DFT results

| Formula | Symmetry | Case | Method | Result | experiment |
|---|---|---|---|---|---|
| NbO6Pb2Sc | Amm2, orthorhombic | - | SevenNet-l3i5 (machine-learned potential) | volume 14 Å³ per atom | - |
| BiMnO3 | P4mm | - | MACE-MPA-0 (machine-learned potential) | volume 13 Å³ per atom | - |
| Co3FeNi3Pt | P-4m2, tetragonal | - | MACE-MPA-0 (machine-learned potential) | formation energy -0.1 eV per atom | - |
| SZn | P3m1, trigonal | [0001] axis strained uniaxially by -1.2% | DFT-PBEsol | volume 19 Å³ per atom | unstrained SZn (8-layer polytype, P63mc): volume = 19.71 Å³/atom (diffraction) |